First-principles data

According to MACE-MPA-0 (machine-learned potential), Bi1 In1 O2 Sc1 in I4mm (-1.2% biaxial strain parallel to (001)) has an E_strained − E_unstrained of 2.314 meV per atom and an average in-plane stress (σxx + σyy)/2 (tensile > 0) of -1.690 GPa.

According to r²SCAN, Si1 Sn3 in P-4m2 (remark: metallic, and in good metals electrons carry most of the heat; the lattice part leaves out scattering by electrons, so may be too high) has an isotropic average of the lattice thermal conductivity tensor at room temperature of 21.23 W/m-K, a lattice thermal conductivity κ⊥ (normal to c) at room temperature of 22.61 W/m-K, a lattice contribution to the c-axis thermal conductivity at room temperature of 18.47 W/m-K and an isotropic average of the lattice thermal conductivity tensor at room temperature in the absence of isotopic disorder of 22.81 W/m-K.

At the BLYP level, corundum-type Mn2O3 in R-3c shows a DOS within ~0.2 eV of EF of 0.739 states/eV per atom, a spin polarization near EF of 2.05 % and a maximum site-projected spin moment of 3.167 μ_B. In experiments on Mn2O3 (Pbca), the ordered moment is 3.1 μB (for Mn, 2 K, neutron powder diffraction).

According to r²SCAN, As4 Cd1 Ge2 Mg1 in I-4 has a cell volume per atom of 24.9 Å^3/atom.

At the PET-MAD-S 1.6 (machine-learned potential) level, In1 Zr7 in Fm-3m shows a lowest zone-centre optic mode frequency (negative when imaginary) of 64.31 cm-1.

According to HSE, Au2 Ca1 Sr1 Zn1 in Imm2 has a DOS within ~0.2 eV of EF of 0.372 states/eV per atom.

According to r²SCAN, As1 Ga1 In4 Sb4 in Imm2 (-2.4% biaxial strain parallel to (001)) has an E_strained − E_unstrained of 8.602 meV per atom and an average in-plane stress (σxx + σyy)/2 (tensile > 0) of -1.811 GPa.

According to HSE, Ir1 Mn3 in Pm-3m has a total magnetic moment per atom of 3.34 μ_B/atom.

At the HSEsol level, Li4RaSb2 in R-3m shows a cell volume per atom of 24.9 Å^3/atom.

At the r2SCAN+SOC level, MgScZnGa in Pmmm shows a DOS within ~0.2 eV of EF of 0.337 states/eV per atom and a mean Fermi velocity ⟨vF⟩ of 7.146 10⁵ m/s.

According to SCAN, SrCaAsBr in R3m has a computed direct band gap of 1.881 eV.

At the MACE-MPA-0 (machine-learned potential) level, Cu1 Ge2 Mn1 Y1 in I-4m2 (uniaxial strain ε = -1.5% along [110]) shows an E_strained − E_unstrained of 1.621 meV per atom and a tension-positive uniaxial stress of -2.004 GPa.

According to vdW-DF2, SrPdAuSi2 in I-4m2 (+2.4% uniaxial strain along [110]) has a DOS within ~0.2 eV of EF of 0.467 states/eV per atom, an E_strained − E_unstrained of 1.196 meV per atom and a tension-positive uniaxial stress of 0.825 GPa.

According to MACE-MPA-0 (machine-learned potential), dhcp palladium in P6₃/mmc (+1.6% strain along [11-20], no Poisson relaxation) has an E_strained − E_unstrained of 2.379 meV per atom and a tension-positive uniaxial stress of 2.952 GPa.

According to r²SCAN, Ir1 V4 in C2/m has a cell volume per atom of 13.3 Å^3/atom.

At the MVS level, Ag1 Pd3 in Pm-3m shows a DOS within ~0.2 eV of EF of 1.010 states/eV per atom.

At the AM05 level, Cu1 Ru1 Sc1 Zr1 in F-43m (using the ScZrRuIr cell parameters) shows a computed VBM–CBM gap of 0.00 eV.

According to HISS, Fe1 Hf1 Pt2 in P4/mmm (remark: doubtful) has a cell volume per atom of 15.8 Å^3/atom.

At the r²SCAN level, Hf2SSe3 in P-1 shows a computed direct band gap of 0.836 eV. As measured, Hf2SSe3 (alloy, P-3m1) has a band gap of 1.35 eV (300 K, optical absorption edge).

At the GGA-PBEsol level, Lu1 Sb1 Sr1 in I4/mmm (remark: without LO-TO splitting) shows a highest Γ-point phonon frequency of 130 cm-1.

At the GGA-PBEsol level, Ge1 Si1 Ta1 in P4/nmm shows a DOS within ~0.2 eV of EF of 0.412 states/eV per atom, an isotropic shear modulus μ (Hill approximation) of 115.6 GPa, a Young's modulus (Voigt–Reuss–Hill average) of 283.2 GPa, a c11 of 249.2 GPa, a c12 of 119.9 GPa and a c13 of 120.5 GPa.

At the r2SCAN-L level, C2 Hf3 P1 in P-3m1 shows a formation energy from the elements of -1.18 eV/atom.

According to r²SCAN, Lu2 Ni1 Zn1 in Fm-3m has a formation energy from the elements of -0.39 eV/atom.

According to r²SCAN, Ru2 V1 Zn1 in Fm-3m (under 10 GPa) has a cell parameter a of 5.889 angstrom, a mass density of 10.36 g/cm3 and a mean nearest-neighbour distance of 2.550 angstrom.